Calculations on 2H-WS2 (P63/mmc) (-0.75% uniaxial strain along [11-20]) with SevenNet-l3i5+D3(BJ) (machine-learned potential) yield an energy relative to the unstrained cell of 0.508 meV/atom and a uniaxial stress, positive in tension of -1.247 GPa.

With PET-OMat-S (machine-learned potential), we obtain for Cu3Co3La2 (Pmmm, #47) a formation energy of 0.21 eV/atom.

Calculations on ordered InTe0.5Se0.5 (R3m, #160) with PBE+D3(BJ) yield a bulk modulus of 25 GPa.

With HSE06@PBE, we obtain for NaH6TeO6F (R3, #146) a calculated smallest direct gap of 5.688 eV.

Calculations on Tl8C4Te2SeS (R3m, #160) ((11-20) in-plane biaxial strain of +2%) with PET-OMat-S+D3(BJ) (machine-learned potential) yield a volume of 25.8 Å³/atom.

With DFT-PBE, we obtain for Hf3LaCaLiO9 (P3m1, #156) a density of 6.755 g/cm³, a mean distance to the nearest neighbour of 2.082 Å, a lattice constant a of 5.794 Å, a lattice constant c of 7.317 Å and a mean distance from the Ca site to its 3 nearest neighbours of 2.376 Å.

With DFT-PBEsol, we obtain for a two-dimensional structure of NbLuSe4 (+0.75% in-plane uniaxial strain perpendicular to the shortest lattice vector) a density of states within about 0.2 eV of the Fermi level of 0.151 states/eV per atom, an energy relative to the unstrained cell of 0.445 meV/atom and a uniaxial stress, positive in tension of 0.432 N/m.

Calculations on Co6NbGe6 (P6/mmm, #191) (at the lattice parameters of NbRh6Ge6) with DFT-PBEsol yield a density of states within about 0.4 eV of the Fermi level of 0.996 states/eV per atom.

Calculations on Ti2HfO6 (C222, #21) (at the lattice parameters of GeTi2O6) with DFT-PBEsol yield a calculated smallest direct gap of 4.159 eV.

In experiments on Mg0.5Zn0.5O (alloy, P63mc), the band gap is 4.5 eV (film). With HSE06@PBE, we obtain for ordered Mg0.5Zn0.5O (P-6m2, #187) (uniaxial strain ∥ [0001]: +0.8%) a calculated smallest direct gap of 3.824 eV.

With DFT (LDA), we obtain for calcium digermanide (CaGe2) (I4/mmm, #139) a density of states within about 0.2 eV of the Fermi level of 0.435 states/eV per atom and a mean Fermi velocity of 8.741 10⁵ m/s.

Calculations on ordered In0.5Sc0.5N (P-4m2, #115) ((001) in-plane biaxial strain of -1%) with DFT-PBEsol yield a lattice constant a of 3.465 Å, a lattice constant c of 4.916 Å, a density of 5.284 g/cm³, a mean distance to the nearest neighbour of 2.106 Å, a shortest distance from In to its first shell of neighbours of 2.162 Å and a longest distance from In to its first shell of neighbours of 2.162 Å.

Calculations on PbSi4Ge5 (I-4m2, #119) with PET-OMAD-S (machine-learned potential) yield an elastic constant C44 of 18.21 GPa, a Poisson's ratio (Hill average) of 0.340, a longitudinal speed of sound in a polycrystal of 4.486 km/s, a transverse speed of sound in a polycrystal of 2.211 km/s and an elastic Debye temperature of 259.9 K.

As measured, Mg2Sn (Fm-3m) has a smallest direct gap of 1.2 eV. With GW (G₀W₀@PBE), we obtain for cubic dimagnesium stannide a calculated smallest direct gap of 2.023 eV.

Calculations on Sn3Bi2 (Pn-3m) with DFT-PBE (remark: doubtful) yield a density of states within about 0.2 eV of the Fermi level of 0.305 states/eV per atom.

With DFT-PBEsol, we obtain for TiWHf2O8 (Cmm2, #35) (uniaxial strain ∥ [001]: -3.6%) a lattice constant a of 6.744 Å, a lattice constant b of 6.848 Å, a lattice constant c of 5.964 Å, a density of 8.640 g/cm³, a mean distance to the nearest neighbour of 1.986 Å and a shortest distance from Hf to its first shell of neighbours of 2.031 Å.

With DFT-PBE, we obtain for strontium cerium oxide (SrCeO3) (P3m1, #156) ((0001) in-plane biaxial strain of -2%) (remark: without LO-TO splitting) a highest zone-center phonon of 497 cm-1.

With MACE-MPA-0 (machine-learned potential), we obtain for Ni2CuSn (P3m1) (-4.5% biaxial strain in the (0001) plane, other dimensions held) an energy relative to the unstrained cell of 71.40 meV/atom and a mean in-plane stress, positive in tension of -21.56 GPa.

Calculations on a two-dimensional structure of NaSbSeTe (uniaxial Δa/a0 = -1.2%, with a the shortest lattice vector) with RPBE yield a hole mass (harmonic mean over directions) of 0.326 m_e, an energy relative to the unstrained cell of 0.895 meV/atom and a uniaxial stress, positive in tension of -0.764 N/m.

With AM05, we obtain for Pb2Pt2Y (I4/mmm, #139) a density of states within about 0.2 eV of the Fermi level of 0.591 states/eV per atom.

Calculations on LaPd2Ge2 (I4/mmm) (at 6 GPa) with PET-MAD-S 1.6 (machine-learned potential) yield a lowest optical phonon at the zone centre (negative if imaginary) of 81.75 cm⁻¹.

With non-SCC DFTB (tight binding), we obtain for SiO2 (P6422) (+4.5% biaxial strain in the (0001) plane, other dimensions held) a lowest optical phonon at the zone centre (negative if imaginary) of 131.2 cm⁻¹.

With DFT (LDA), we obtain for ReSTe (P-6m2, #187) (under an applied pressure of 8 GPa) a density of states within about 0.2 eV of the Fermi level of 0.772 states/eV per atom.

Calculations on a two-dimensional structure of ordered W0.5Mo0.5S2 with DFT (r2SCAN) yield an electron affinity of 4.21 eV.